When Ag2Ni3Mg (P-3m1) (same cell size and shape as MgPd3Ag2) is calculated with PET-OMat-S (machine-learned potential) (remark: without LO-TO splitting), the highest zone-center phonon frequency is 209 cm⁻¹. We ran r2SCAN on Ga2Zr6P (P-62m) and found that its resistivity at 300 K is 58.0 μΩ cm. We ran HSE06+D3(BJ) on Ti2ZrS5Se (P3m1) and found that its bulk modulus is 48 GPa. We ran PBEsol on AlCuRh2 (P4/mmm) and found that its elastic constant C13 is 180.6 GPa, its elastic constant C33 is 293.2 GPa, its elastic constant C44 is 134.5 GPa, its Drude plasma energy (mean over directions) is 4.792 eV, its Drude plasma energy (in the basal plane) is 4.617 eV and its Drude plasma energy (along c) is 5.123 eV. We ran PBEsol on BiPb2Be2Sb3 (C2) and found that its formation energy is 0.18 eV per atom. We ran r²SCAN+rVV10 on Sc3SbSe2 (Immm) (under an applied pressure of 0.5 GPa) and found that its volume is 21.7 Å³ per atom. When In2RuFeSc2 (Amm2) is calculated with HSE06 (remark: without LO-TO splitting), the highest zone-center phonon frequency is 292 cm⁻¹. When Co3Fe2Mn (P4/mmm) is calculated with BLYP (remark: doubtful: it includes the strain energy of another functional's geometry), the formation energy is -0.05 eV per atom. When Pb3CdSe3Te (R3m) is calculated with mTASK, the hole mass (harmonic mean over directions) is 0.712 m_e. When CdTi2N (Cmcm) is calculated with PBEsol, the lowest optical phonon at the zone centre (negative if imaginary) is 46.93 cm⁻¹. When InCd2AuS4 (I-42m) is calculated with mTASK, the mean electron effective mass is 0.17 electron masses. When GeSi3 (P2/m) ((010) in-plane biaxial strain of -0.5%) is calculated with PET-OMat-S (machine-learned potential), the lowest optical phonon at the zone centre (negative if imaginary) is 76.57 cm⁻¹. We ran HSE06 on Pd3Na2O4 (Immm) ([001] axis strained by +2%, remaining dimensions unchanged) and found that its lowest optical phonon at the zone centre (negative if imaginary) is 71.51 cm⁻¹. When AlGa2Ni2 (P-3m1) ((0001) in-plane biaxial strain of +0.5%) is calculated with PET-OMAD-S (machine-learned potential) (remark: without LO-TO splitting), the highest zone-center phonon frequency is 348 cm⁻¹. We ran evGW0@PBEsol on trigonal Ge2Bi2Te5 and found that its calculated smallest direct gap is 0.943 eV. We ran LDA+SOC on PbAlMn (I4mm) and found that its density of states within about 0.2 eV of the Fermi level is 0.814 states/eV per atom, its largest spin moment on one atom is 2.862 μB and its largest orbital moment on one atom, in size is 0.067 μB. We ran PBEsol on ZnHgCd2Se3S (Pmm2) ((001) in-plane biaxial strain of +1.2%) and found that its lowest optical phonon at the zone centre (negative if imaginary) is 25.88 cm⁻¹. We ran HSE06 on Ti2VGe6 (C222) and found that its volume is 15.1 Å³ per atom. We ran HSE06 on CuTi2Ge (P4/mmm) ((001) in-plane biaxial strain of +1%) and found that its volume is 14.9 Å³ per atom. We ran r2SCAN on hafnium oxide (P4_2/nmc) (under an applied pressure of 5 GPa) and found that its shear modulus (Hill average) is 89.09 GPa, its Young's modulus (Hill average) is 236.8 GPa, its elastic constant C11 is 441.2 GPa, its elastic constant C12 is 270.7 GPa and its elastic constant C13 is 84.18 GPa. Experimentally, HfO2 (P21/c) at ambient pressure has a shear modulus of 109.2 GPa (powder, sonic resonance at room temperature). Experimentally, HfO2 (monoclinic, P21/c) at ambient pressure has a Young's modulus of 246 GPa (ceramic, 298 K). When AgTcF6 (R-3) is calculated with PBEsol, the density is 4.439 g/cm³ and the lattice constant c is 14.91 Å. We ran BEEF-vdW on Mo2TiTaP4 (Amm2) and found that its volume is 15.0 Å³ per atom. We ran r2SCAN on Al7P2As2Sb3 (R3m) and found that its formation energy is -0.44 eV per atom. When Al5N2PAs2 (R3m) is calculated with r2SCAN, the formation energy is -0.63 eV per atom.